DFT results

Task: estimate the r²SCAN+rVV10 result for Ba5In4Bi5 [P4nc] (remark: metallic, and in good metals electrons carry most of the heat).
Answer: Pugh ratio (K/G) 2.51, longitudinal elastic wave velocity (vl) 2.71 km/s, transverse acoustic velocity 1.38 km/s, average sound velocity 1.55 km/s, Debye temperature (ΘD) 139 K and minimum lattice contribution to the thermal conductivity 0.28 W/(m·K)
When it is measured, the Debye temperature is 134 K (tetragonal, noncentrosymmetric, single crystal, calorimetric, specific heat).

Task: estimate the r²SCAN result for Rb2PO3F [Pnma].
Answer: Pugh ratio (K/G) 2.50, longitudinal elastic wave velocity (vl) 3.58 km/s, transverse acoustic velocity 1.83 km/s, average sound velocity 2.05 km/s, Debye temperature (ΘD) 232 K and minimum lattice contribution to the thermal conductivity 0.58 W/(m·K)

Q: What does r²SCAN give for TiPd2Zn [Fm-3m] (remark: metallic, and in good metals electrons carry most of the heat)?
A: The Pugh ratio (K/G) is 4.86, the longitudinal elastic wave velocity (vl) is 4.83 km/s, the transverse acoustic velocity is 1.94 km/s, the average sound velocity is 2.20 km/s, the Debye temperature (ΘD) is 267 K and the minimum lattice contribution to the thermal conductivity is 0.81 W/(m·K).

Q: What does r²SCAN give for Zr2TaRu5Si2 [P4/mbm] (remark: metallic, and in good metals electrons carry most of the heat)?
A: The Pugh ratio (K/G) is 2.20, the longitudinal elastic wave velocity (vl) is 6.16 km/s, the transverse acoustic velocity is 3.28 km/s, the average sound velocity is 3.66 km/s, the Debye temperature (ΘD) is 438 K and the minimum lattice contribution to the thermal conductivity is 1.1 W/(m·K).

Task: estimate the r²SCAN result for low-BaSi2O5.
Answer: Pugh ratio (K/G) 3.27, longitudinal elastic wave velocity (vl) 3.88 km/s, transverse acoustic velocity 1.81 km/s, average sound velocity 2.03 km/s, Debye temperature (ΘD) 241 K and minimum lattice contribution to the thermal conductivity 0.66 W/(m·K)

Task: estimate the r²SCAN result for Sr5Si2P [I4/mcm] (remark: metallic, and in good metals electrons carry most of the heat).
Answer: Pugh ratio (K/G) 1.44, longitudinal elastic wave velocity (vl) 4.49 km/s, transverse acoustic velocity 2.70 km/s, average sound velocity 2.99 km/s, Debye temperature (ΘD) 283 K and minimum lattice contribution to the thermal conductivity 0.56 W/(m·K)

Task: estimate the r²SCAN result for CsBrF6 [R-3].
Answer: Pugh ratio (K/G) 2.29, longitudinal elastic wave velocity (vl) 2.42 km/s, transverse acoustic velocity 1.27 km/s, average sound velocity 1.42 km/s, Debye temperature (ΘD) 161 K and minimum lattice contribution to the thermal conductivity 0.40 W/(m·K)

Q: What does r²SCAN give for Sr2Ni4Ga3Si [P-4m2] (remark: metallic, and in good metals electrons carry most of the heat)?
A: The Pugh ratio (K/G) is 2.95, the longitudinal elastic wave velocity (vl) is 4.48 km/s, the transverse acoustic velocity is 2.16 km/s, the average sound velocity is 2.43 km/s, the Debye temperature (ΘD) is 280 K and the minimum lattice contribution to the thermal conductivity is 0.73 W/(m·K).

Task: estimate the r²SCAN result for LaAg2O4 [C2/c].
Answer: Pugh ratio (K/G) 3.14, longitudinal elastic wave velocity (vl) 5.16 km/s, transverse acoustic velocity 2.44 km/s, average sound velocity 2.74 km/s, Debye temperature (ΘD) 341 K and minimum lattice contribution to the thermal conductivity 0.97 W/(m·K)

Q: What does r²SCAN+U give for MgFeSiO4 [Pnma]?
A: The Pugh ratio (K/G) is 1.98, the longitudinal elastic wave velocity (vl) is 7.68 km/s, the transverse acoustic velocity is 4.22 km/s, the average sound velocity is 4.70 km/s, the Debye temperature (ΘD) is 637 K and the minimum lattice contribution to the thermal conductivity is 1.9 W/(m·K).
In the lab, it shows a longitudinal speed of sound of 7.45 km/s (olivine structure, polycrystal, bulk density 3.732 g/cm3), a transverse speed of sound of 4.18 km/s (olivine structure, polycrystal, bulk density 3.732 g/cm3) and a Debye temperature of 800 K (olivine (α), 350 to 700 K, calorimetric, mean over 350-700 K, from heat capacity).

Task: estimate the r²SCAN result for Sc3SiN [Pm-3m] (remark: metallic, and in good metals electrons carry most of the heat).
Answer: Pugh ratio (K/G) 1.36, longitudinal elastic wave velocity (vl) 8.27 km/s, transverse acoustic velocity 5.04 km/s, average sound velocity 5.56 km/s, Debye temperature (ΘD) 654 K and minimum lattice contribution to the thermal conductivity 1.6 W/(m·K)

Task: estimate the r²SCAN result for Mn2CoPd [P4/mmm] (remark: metallic, and in good metals electrons carry most of the heat).
Answer: Pugh ratio (K/G) 1.89, longitudinal elastic wave velocity (vl) 5.59 km/s, transverse acoustic velocity 3.11 km/s, average sound velocity 3.47 km/s, Debye temperature (ΘD) 435 K and minimum lattice contribution to the thermal conductivity 1.2 W/(m·K)

Task: estimate the r²SCAN+U result for LiInMo3O8 [P3m1].
Answer: Pugh ratio (K/G) 2.05, longitudinal elastic wave velocity (vl) 7.11 km/s, transverse acoustic velocity 3.87 km/s, average sound velocity 4.31 km/s, Debye temperature (ΘD) 577 K and minimum lattice contribution to the thermal conductivity 1.7 W/(m·K)

Task: estimate the r²SCAN+rVV10 result for Mg5TeSe4 [P3m1].
Answer: Pugh ratio (K/G) 3.02, longitudinal elastic wave velocity (vl) 4.47 km/s, transverse acoustic velocity 2.14 km/s, average sound velocity 2.41 km/s, Debye temperature (ΘD) 238 K and minimum lattice contribution to the thermal conductivity 0.54 W/(m·K)

Q: What does r²SCAN+U give for Cs2Ni(SO4)2·6H2O [P21/c]?
A: The Pugh ratio (K/G) is 2.87, the longitudinal elastic wave velocity (vl) is 3.78 km/s, the transverse acoustic velocity is 1.84 km/s, the average sound velocity is 2.07 km/s, the Debye temperature (ΘD) is 273 K and the minimum lattice contribution to the thermal conductivity is 0.81 W/(m·K).

Task: estimate the r²SCAN+rVV10 result for lithium formate monohydrate (CH3LiO3).
Answer: Pugh ratio (K/G) 2.74, longitudinal elastic wave velocity (vl) 4.79 km/s, transverse acoustic velocity 2.37 km/s, average sound velocity 2.67 km/s, Debye temperature (ΘD) 379 K and minimum lattice contribution to the thermal conductivity 1.2 W/(m·K)